DFT results

formula & theory & volume [Å³ per atom] & experimental value \\
\hline
CsCl-type RhZr & r2SCAN & 17.6 & volume 17.89 Å³/atom (diffraction) \\